Compound, Space group, System, Functional, Remark, Result, experimental value
Te2Ta2Se9, Fdd2, -, r²SCAN, -, calculated Eg^dir 0.682 eV, -
Nb2CSn MAX phase, -, -, SevenNet-0 (machine-learned potential), -, mean atomic volume 16.1 Å³/atom, -
Bi2Sb2S3Te3, Cm, -, PET-OMat-S (machine-learned potential), doubtful: it relaxed to a cell whose proportions differ from the given one's by over 8%, ΔHf -0.18 eV atom⁻¹, -
BaSr2Ti3O9, P4/mmm, +0.8% isotropic strain within the (001) plane, PBEsol, -, calculated band gap 1.80 eV, -
Y2ScInN4, Cm, -0.75% uniaxial strain along [100], PBE, -, calculated band gap 1.00 eV, -
PbGeCSi, R3m, at a pressure of 4 GPa, revPBE, -, mean atomic volume 18.2 Å³/atom, -
body-centered cubic Au, -, -, AM05+SOC, -, avg. Fermi velocity vF 13.25 10⁵ m/s, -
Ta2Mo2SeTe7, Pm, +0.75% isotropic strain within the (001) plane, r2SCAN+rVV10, -, longest Te bond length in the first coordination shell 2.888 Å; relative change in the (001) interplanar spacing -0.979 %, -
BaMoS4, I41/a, -3% uniaxial strain along [001], TPSS, -, hole conductivity effective mass (directional harmonic mean) 1.315 m_0, -
half-Heusler ScNiSb, -, -, r²SCAN, -, Hill shear modulus 74.33 GPa; Hill Young's modulus EH 182.9 GPa; C11 218.5 GPa; C12 60.38 GPa; C44 71.32 GPa, -
Zr2Rh, I4/mcm, -1.5% isotropic strain within the (001) plane, r²SCAN, -, lattice parameter a 6.395 Å; c-axis length 5.744 Å; crystallographic density Dx 8.068 g cm⁻³; ⟨dNN⟩ 2.779 Å; shortest center-to-vertex distance in the Rh coordination polyhedron 2.779 Å; longest Rh bond length in the first coordination shell 2.872 Å, "unstrained Zr2Rh (CuAl2 type, I4/mcm): a = 6.494, c = 5.606 Å"
YAlGa6N8, C2/m, -, PBE0+D3(BJ), -, calculated band gap 2.07 eV, -
Ta2WOs, Fm-3m, -, PET-OMat-S (machine-learned potential), -, mean atomic volume 16.6 Å³/atom, -
ordered W0.375Mo0.625N, P-6m2, -2.25% isotropic strain within the (0001) plane, PBEsol, -, "N(E) within ~0.4 eV of EF 0.387 states/eV per atom; elastic strain energy 26.06 meV/atom; average in-plane normal stress (+ tensile, − compressive) -19.06 GPa", -
HgSnSTe, R3m, -, MACE-MPA-0 (machine-learned potential), -, C11 49.18 GPa; C12 53.44 GPa; C13 39.15 GPa; C33 65.68 GPa; C44 -15.34 GPa, -
delafossite AgCrO2, R-3m, -, SevenNet-l3i5 (machine-learned potential), -, mean atomic volume 12.7 Å³/atom, volume 11.90 Å³/atom (diffraction)
ordered Hf0.5Zr0.5N, C2/m, uniaxial strain ∥ [001]: +1.5%, PBE, -, lattice parameter a 12.26 Å; cell length b 3.165 Å; c-axis length 5.585 Å; crystallographic density Dx 10.25 g cm⁻³; ⟨dNN⟩ 2.278 Å; shortest center-to-vertex distance in the N coordination polyhedron 2.269 Å, -
Fe3PtNi8, Pmmm, -, EAM (force field), -, mean atomic volume 11.2 Å³/atom, -
Ba2FeNbO6, Amm2, -1.5% isotropic strain within the (001) plane, CHGNet 0.3.0 (machine-learned potential), -, "elastic strain energy 3.963 meV/atom; average in-plane normal stress (+ tensile, − compressive) -3.156 GPa", -
RbMnSe2O6, P63mc, -, r²SCAN, -, net magnetization 0.40 μ_B/atom, -
Y6CoBr10, P-1, -1% uniaxial strain along [100], PET-OMat-S (machine-learned potential), -, mean atomic volume 32.7 Å³/atom, -
ordered W0.5Mo0.5O3, Pmc2_1, "+1.5% (001) biaxial strain, out-of-plane dimension fixed", rev-vdW-DF2, -, "hole conductivity effective mass (directional harmonic mean) 1.839 m_0; elastic strain energy 5.006 meV/atom; average in-plane normal stress (+ tensile, − compressive) 4.467 GPa", -
GaAl5PSb4As, Pm, +0.75% isotropic strain within the (100) plane, PET-OMat-S (machine-learned potential), -, mean atomic volume 27.5 Å³/atom, -
NaLaTe2, R-3m, -, r²SCAN, -, calculated band gap 1.79 eV, -
wurtzite BP, -, -, BLYP, -, lowest optical-branch frequency at the BZ center (negative for an imaginary mode) 227.6 cm⁻¹, -
In3GaN3As, P3m1, -, PBEsol, -, mean atomic volume 17.0 Å³/atom, -
ordered ZnS0.5Se0.5, R3m, -, vdW-DF-C09, -, Hill shear modulus 23.90 GPa; Hill Young's modulus EH 64.55 GPa; relative energy vs. the P3m1 polymorph -1.86 meV/atom, -
ordered PbSe0.5Te0.5, R3m, in the Hg2SeTe lattice, HSE06, -, calculated Eg^dir 0.826 eV, "unstrained PbSe0.5Te0.5 (alloy, Fm-3m): band gap 0.3 eV (300 K, optical gap)"
YScGaN3, C2/m, -, r²SCAN, -, calculated Eg^dir 1.500 eV, -
VS2, -, freestanding sheet, r²SCAN, doubtful, average in-plane Young's modulus of the sheet 81.45 N/m; largest local spin magnetic moment μ_spin 1.188 Bohr magnetons, -
Pb2HfSnO6, I4mm, at a pressure of 6 GPa, AM05, -, hole conductivity effective mass (directional harmonic mean) 0.589 m_0, -
MgCdSe2, P3m1, -, PBEsol, -, calculated Eg^dir 1.193 eV, -